Calculated properties

## cubic ZrO2 in Fm-3m
r2SCAN results
volume: 11.0 Å³/atom
observed: volume 10.99 Å³/atom (diffraction)

## barium indium oxide (Ba3In2O6) in I4/mmm, +1.2% uniaxial strain along [001]
PBE results
volume: 18.2 Å³/atom
observed: unstrained Ba3In2O6 (I4/mmm): volume 17.33 Å³/atom (diffraction)

## Fe-Co-Pt-Ni compound FeCoPtNi in Pmmm, +1.2% biaxial strain in the (010) plane
EAM (force field) results
volume: 11.8 Å³/atom

## Ag-In compound Ag3In in I4/mmm, at 6 GPa
PBEsol results
volume: 16.8 Å³/atom
observed: Ag3In (Pm-3m) at ambient pressure: volume 17.79 Å³/atom (diffraction)

## Hf-Zr-Fe-Al compound HfZrFeAl in F-43m
PBE results
volume: 17.0 Å³/atom

## ZrCuSiAs in P4/nmm, +2% biaxial strain in the (001) plane
PBEsol results
volume: 16.1 Å³/atom

## AgInSeTe in I212121, -0.8% biaxial strain in the (001) plane
PET-OMAD-S (machine-learned potential) results
volume: 30.0 Å³/atom

## copper oxide (CuO) in P4/nmm
vdW-DF2 results
volume: 13.8 Å³/atom
observed: CuO (C2/c): volume 10.13 Å³/atom (diffraction)

## In4PAs2Sb in P3m1
GFN1-xTB (tight binding) results
volume: 29.1 Å³/atom

## Sc3InN4 in C2/m, +2% biaxial strain in the (001) plane
LDA results
volume: 11.6 Å³/atom

## barium iron niobium oxide (Ba2FeNbO6) in P4/mmm, at 7.5 GPa
SevenNet-0 (machine-learned potential) results
volume: 13.3 Å³/atom

## barium strontium zirconium oxide (BaSrZr2O6) in P4/mmm, +2.4% uniaxial strain along [001]
rigid-ion Morse (force field) results
volume: 14.8 Å³/atom

## ordered Ge1.5Si1.5N4 in R-3m, +3.6% uniaxial strain along [1-100]
PBEsol results
volume: 9.3 Å³/atom

## ordered GeSe0.5Te0.5 in R-3m
LDA results
volume: 23.2 Å³/atom

## ordered W0.25Mo0.75C in P63/mmc, -2.4% biaxial strain in the (0001) plane
LDA results
volume: 9.8 Å³/atom

## tin iron germanide (SnFeGe) in Ima2, spins alternating (110) planes
LDA results
volume: 15.6 Å³/atom